Simulation summary

L12 FePd$_3$ by WC → total magnetic moment per atom 1.1 Bohr magnetons per atom [expt.: saturation moment per atom = 1.1 μB (Cu3Au type, atomically ordered, low temperature)]
BaSrS2O8 (P-3m1) by hybrid DFT (HSE06) → mean atomic volume 17 A^3/atom
Ba$_3$Sr$_2$CdO$_6$ (No. 5) by DFT (r2SCAN) → mean atomic volume 19 A^3/atom
ordered Zr$_{0.5}$Ti$_{0.5}$O$_2$ (No. 13), -2% biaxial strain in the (010) plane by DFT (PBEsol) → orientationally averaged effective hole mass (harmonic average) 1.619 m_0, total energy per atom referenced to zero strain 11.40 meV per atom, direction-averaged in-plane stress σ$_{ip}$ (positive for tension) -8.903 GPa
VTaNbN$_3$ (No. 156) by PET-OMat-S (machine-learned potential) → lowest q = 0 optical phonon frequency ν$_{opt}$ (minus sign if imaginary) 99.86 1/cm
C$_2$N$_2$S$_2$Se (No. 62) by r²SCAN+D3(BJ)-ATM → mean atomic volume 19 A^3/atom [expt.: volume = 20.39 Å³/atom (diffraction)]
OsS2Cl12 (C2/m) by hybrid DFT (HSE06) → total magnetic moment per atom 0.1 Bohr magnetons per atom
Ti$_3$TaTl$_2$C$_2$ (No. 156), at 6 GPa by hybrid DFT (HSE06) → calculated E$_{gap}$ 0.0 eV